First-principles data

HISS predicts that Ge2STe (P21/m) has a calculated band-gap energy of 0.92 eV.
DFT (r2SCAN) predicts that a neutral native Cu interstitial in Al6Cu3Ru (P3m1) (40-atom supercell, referenced to the pure elements) has a defect formation energy of -0.40 eV.
r²SCAN+SOC predicts that the (110) face of Zn2RuHf3 (P4/mmm) (t_film = 4.6 Å) (remark: doubtful: it includes the strain energy of another functional's geometry) has a surface energy σ of 1.97 J m-2.
r²SCAN+D3(BJ)-ATM predicts that HgCdMg2Se4 (I-42m) has a calculated maximum bandgap in the neighbourhood of the Fermi energy of 1.507 eV and a calculated HOMO-LUMO gap of 1.507 eV.
r²SCAN+rVV10 gives a nanosheet of PtSn2ZrSe8 (C2) (2 monolayers) an energy of cleavage of 0.29 J m-2.
r²SCAN+rVV10 predicts that a neutral Ta vacancy in TaPt2SSe5 (Cm) (36-atom cell, from the pure elements) has a defect formation energy of 2.44 eV.
In the lab, bulk RuSi0.5Ge0.5 (alloy, P213) shows a band gap of 0.2 eV (electrical transport). DFT-LDA gives the (100) surface of Ru2GeSi (P21) (9.5 Å film) a calculated band-gap energy of 0.00 eV.
DFT (r2SCAN) predicts that the (11-20) face of InGeGaTe3 (P3m1) (t_film = 6.3 Å) has a CBM depth below vacuum of 4.37 eV.
hybrid DFT (HSE06) predicts that the (001) surface of KZrF5 (Immm) (4.6 Å film) has a surface energy σ of 0.18 J m-2.
DFT (PBEsol) predicts that the neutral Zn vacancy in Zn2La5Te (I4/mcm) (32-atom supercell, referenced to the pure elements) has a defect formation energy of 1.14 eV.
r²SCAN+rVV10 predicts that a neutral Co-on-Sc antisite in Sc2CoAl3 (P63/mmc) (36-atom cell) (remark: doubtful) has a net magnetic moment of the simulation cell (spin only) of 1.417 Bohr magnetons.
DFT (PBEsol) gives Cr4Mo2V3 (P-3m1) a softest optical mode frequency at q = 0 (negative if unstable) of 159.3 1/cm.
DFT (r2SCAN) gives the neutral O vacancy (3-fold site) in SrCO3 (Imm2) (30-atom supercell, referenced to the pure elements) a defect formation energy of 4.78 eV.
hybrid DFT (HSE06) predicts that a (11-20) film of LaYO2 (about 13 Å thick (on the ordered crystal's own axes), with Sc for the outermost La) (remark: doubtful: this k-mesh is coarse for a metal) has an E_vac − EF of 2.44 eV.
HISS gives the (100) face of FeLaBaO4 (I4mm) (t_film = 7.5 Å) a calculated band-gap energy of 3.22 eV.
DFT (PBEsol) gives CuCaSrN (Cmcm) an E_form of -0.45 eV atom⁻¹.